First-principles data

DFT-PBE gives a neutral Zn vacancy in Zn4SnSiO8 (I-4) (28-atom cell) a calculated largest E_g near the Fermi energy of 1.908 eV and a calculated energy gap between occupied and unoccupied states of 0.000 eV. DFT-PBE gives Cd at the Sc position (Cd_Sc) (site 1 of 2) in monoclinic Sc4AlInN6 (C2/m) (site fraction 1/8) a unit-cell edge length a of 16.44 Å, a lattice parameter b of 3.194 Å, a unit-cell parameter c of 5.532 Å, a mean dopant-site bond length (CN = 6) of 2.335 Å and a relative change in volume per atom of 1.395 %. DFT-PBEsol predicts that the (010) surface plane of orthorhombic Ni2CuAl3 (Cmmm) (18.4 Å thin film) has an electronic density of states near the Fermi level (within about 0.2 eV) of 0.338 states/eV per atom. DFT-PBEsol gives tetragonal HfSiO4 (I-4m2) a unit-cell edge length a of 3.712 Å, a unit-cell parameter c of 9.773 Å, a density ρ of 6.674 g/cm^3, a mean nearest-neighbour distance of 1.829 Å and an average distance from Hf to its 6 nearest neighbors of 2.039 Å. As measured, HfSiO4 (zircon type (hafnon), I41/amd) has a density of 6.97 g/cm³ (synthetic). PBE+D3(BJ) gives Cl substituting for S (site 6 of 7) in Ge5S7Se3 (P3m1) (3.57% Cl) an electronic density of states near the Fermi level (within about 0.4 eV) of 0.197 states/eV per atom. HSEsol gives Ca3SiO (Pm-3m) a calculated VBM–CBM gap of 0.43 eV. Experiment gives Ca3SiO (Pnma) a band gap of 0.87 eV (powder, diffuse reflectance). DFT-PBEsol predicts that monoclinic Hf2ZrWC4 (C2/m) has a ΔE_f of -0.75 eV atom⁻¹. PET-MAD-S 1.6 (machine-learned potential) predicts that Br substituting for Se (next to 2 Sn and 1 Ti) in TiSn3S6Se2 (Cm) (1 in 4) has a substitutional energy of -0.92 eV. PBE+D3(BJ) gives Fe at the Mo position (Fe_Mo) (next to 6 S) in orthorhombic ordered MoS1.5Se0.5 (Pmn21) (x_Fe = 25%) a unit-cell edge length a of 3.203 Å, a lattice parameter b of 12.06 Å, a unit-cell parameter c of 5.456 Å, a mean dopant-site bond length (CN = 6) of 2.287 Å and a relative change in volume per atom of -1.922 %. DFT-r2SCAN gives a neutral Al vacancy defect (v_Al) (site 3 of 5) in trigonal GaAl5P6 (P3m1) (36-atom supercell) a highest spin moment of any atom of 0.307 Bohr magnetons. DFT (LDA) predicts that the (001) surface plane of tetragonal IrO2 (P42/mnm) (4.8 Å thin film) has an electronic density of states near the Fermi level (within about 0.2 eV) of 1.036 states/eV per atom. DFT-PBEsol gives a neutral Se vacancy (site 2 of 5) in MgCdZn3Se5 (Imm2) (30-atom cell, from the pure elements) an E_form of 3.42 eV. DFT-HSE06 predicts that Sb at the Cd position (Sb_Cd) in greenockite (CdS) (x_Sb = 5.56%) has a calculated largest E_g near the Fermi energy of 1.214 eV, a calculated energy gap between occupied and unoccupied states of 0.109 eV, a total magnetic moment per cell of 1 Bohr magnetons and a highest spin moment of any atom of 0.334 Bohr magnetons. In experiments on undoped CdS (P63mc), the band gap is 2.58 eV (at 1.3 K). DFT-PBE predicts that the (0001) surface plane of ilmenite MgSnO3 (9.5 Å thin film) has a surface formation energy of 0.84 J/m^2. GFN1-xTB (tight binding) predicts that SnGe2Si (I212121) has a maximum zone-centre vibrational frequency of the computational cell of 347.9 1/cm and a ΔE_mix vs. P-4m2 Ge3Si and P-4m2 Sn3Si of -152.0 meV per atom. PBE+D3(BJ) predicts that Br substituting for S (site 3 of 3) in Sn4S3Se5 (P1) (1 in 6) has a unit-cell edge length a of 3.809 Å, a lattice parameter b of 6.557 Å, a unit-cell parameter c of 12.56 Å, a mean dopant-site bond length (CN = 3) of 2.894 Å and a relative change in volume per atom of 2.473 %. DFT-PBE predicts that a neutral Si-on-Ge antisite defect (Si_Ge) (4-fold site) in orthorhombic ordered Ge1.5Si1.5N4 (Imm2) (28-atom cell, chemical potentials of the pure elements) has an E_form of -1.85 eV. DFT-PBEsol gives a neutral As-on-Sb antisite defect (As_Sb) in tetragonal Ga3AsSb2 (I-4m2) (30-atom cell, chemical potentials of the pure elements) an E_form of -0.36 eV. DFT-r2SCAN gives the (101) surface plane of CuAl2-type FeSn2 (6.1 Å thin film) (remark: not the ground state) an electronic density of states near the Fermi level (within about 0.2 eV) of 0.575 states/eV per atom, a spin polarization around the Fermi energy of -15.77 % and a highest spin moment of any atom of 2.658 Bohr magnetons. DFT-PBEsol gives a (100) film of TiPt (approx. thickness 9 Å, Ni instead of the outermost Pt) an electronic density of states near the Fermi level (within about 0.2 eV) of 1.267 states/eV per atom. PET-OMAD-S (machine-learned potential) predicts that quartz (SiO2) (P3121) has a cell volume per atom of 12.9 A^3/atom. In the lab, SiO2 (P3121) shows a volume of 12.58 Å³/atom (298 K, diffraction). DFT-PBE gives a neutral Cr vacancy defect (v_Cr) (6-fold site) in a sheet of Cr3AlO4Cl4 (24-atom supercell) (remark: doubtful) a CBM depth below vacuum of 6.22 eV. rev-vdW-DF2 predicts that Mo2SSe3 (P3m1) has a calculated largest E_g near the Fermi energy of 0.754 eV and a calculated energy gap between occupied and unoccupied states of 0.754 eV. WC gives cubic RuTeSe (P213) a maximum zone-centre vibrational frequency of the computational cell of 256.6 1/cm. DFT-PBEsol predicts that the (100) surface plane of tetragonal CuZnAl4 (I422) (9.1 Å thin film) has an E_vac − E_F of 4.26 eV. PET-OMAD-S (machine-learned potential) predicts that a neutral Al vacancy defect (v_Al) in rhombohedral AlCu (R-3m) (32-atom simulation cell, Al-rich chemical potentials) has an E_form of 1.28 eV. optB88-vdW gives the (10-10) surface plane of trigonal Ta2NbC3 (P-3m1) (11.0 Å thin film) an E_vac − E_F of 4.08 eV. DFT-HSE06 predicts that hexagonal CsMgCl3 (P63/mmc) has a calculated largest E_g near the Fermi energy of 6.477 eV and a calculated energy gap between occupied and unoccupied states of 6.477 eV. In experiments on CsMgCl3 (P63/mmc), the band gap is 8.5 eV. DFT-PBEsol predicts that orthorhombic ordered In0.75Ga0.25P (Amm2) has a Hill shear modulus of 35.65 GPa, a Hill Young's modulus E_H of 91.43 GPa, a Voigt-Reuss-Hill Poisson ratio ν_VRH of 0.282, a Vickers hardness predicted by an empirical model of 5.383 GPa, a polycrystalline P-wave velocity of 5.028 km s⁻¹ and a transverse acoustic velocity v_T in polycrystalline form of 2.769 km s⁻¹. SCAN gives trigonal TiSnTaS6 (P3m1) an electronic density of states near the Fermi level (within about 0.4 eV) of 0.239 states/eV per atom. DFT-r2SCAN predicts that Cl at the B position (Cl_B) in AlB2-type HfB2 (site fraction 1/16) has an electronic density of states near the Fermi level (within about 0.4 eV) of 0.246 states/eV per atom. DFT-PBEsol predicts that a neutral Hf vacancy (next to 1 S and 5 Se) in a sheet of HfSSe (27-atom cell, from the pure elements) (remark: doubtful: it includes the strain energy of another functional's geometry) has an E_form of 5.94 eV.